Calculated properties

At the DFT-PBEsol level, AlGaSbAs (R3m) shows a volume of 25.7 Å³ per atom. At the DFT-PBEsol level, NbTi5N6 (C2/m) shows a volume of 9.5 Å³ per atom. At the PET-OMAD-S (machine-learned potential) level, lithium metasilicate (Li2SiO3) (Cmc21) shows a volume of 9.8 Å³ per atom. Experimentally, it has a volume of 9.84 Å³/atom (diffraction). At the DFT (LDA) level, diamond-cubic germanium (Fd-3m) shows a volume of 21.8 Å³ per atom. Experimentally, it has a volume of 22.64 Å³/atom (298 K, diffraction). According to DFT-PBEsol, L12 Pt3Ti has a volume of 14.8 Å³ per atom. Experimentally, it has a volume of 14.80 Å³/atom (diffraction). According to DFT-PBEsol, cubic mercury telluride (F-43m) has a volume of 34.4 Å³ per atom. As measured, HgTe (F-43m) has a volume of 33.85 Å³/atom (diffraction). At the GFN1-xTB (tight binding) level, Al4As3Sb (Cm) shows a volume of 22.5 Å³ per atom. According to DFT-PBEsol, AlYSc2N4 (Pmmm) has a volume of 11.3 Å³ per atom. According to PET-OMat-S (machine-learned potential), PtIrSi2 (Pmn21) has a volume of 14.9 Å³ per atom. At the SevenNet-0 (machine-learned potential) level, HfIrSi2 (Pmn21) shows a volume of 15.5 Å³ per atom. At the SevenNet-0 (machine-learned potential) level, Sc3BSn (R-3m) shows a volume of 20.2 Å³ per atom. In the lab, Sc3BSn (Pm-3m) shows a volume of 19.10 Å³/atom (diffraction). At the DFT-PBE level, Ga2In2AlP3As2 (Cm) shows a volume of 24.0 Å³ per atom. According to Stillinger-Weber (force field), Hg3Zn3Te5Se (P31m) has a volume of 29.8 Å³ per atom. At the DFT-PBE level, SnGeTe2 (Pm) shows a volume of 31.1 Å³ per atom. At the MACE-MPA-0 (machine-learned potential) level, Cs2Mg2Br2ClI3 (Pm) shows a volume of 38.8 Å³ per atom. According to PET-OMat-S (machine-learned potential), Al3P2As (I-4m2) has a volume of 21.7 Å³ per atom. At the CHGNet 0.3.0 (machine-learned potential) level, cadmium oxide (CdO) (Fm-3m) shows a volume of 13.6 Å³ per atom. In experiments on it, the volume is 12.95 Å³/atom (diffraction). According to PBE+D3(BJ), AlBNP (P-6m2) has a volume of 14.1 Å³ per atom. According to DFT-PBE, ZnCd3O4 (P-43m) has a volume of 15.8 Å³ per atom. At the DFT-PBEsol level, ZnHfO3 (R32) shows a volume of 11.5 Å³ per atom. According to PET-OMAD-S (machine-learned potential), D023 zirconium trialuminide (I4/mmm) has a volume of 17.0 Å³ per atom. As measured, ZrAl3 (I4/mmm) has a volume of 17.34 Å³/atom (diffraction). According to DFT-PBE, IrRuSi4 (R-3m) has a volume of 15.5 Å³ per atom. According to DFT-PBEsol, Zr3HfO8 (P1) has a volume of 11.6 Å³ per atom. At the DFT-PBEsol level, hexagonal lutetium oxide shows a volume of 12.5 Å³ per atom. Measurements on Lu2O3 (I213) find a volume of 14.02 Å³/atom (diffraction).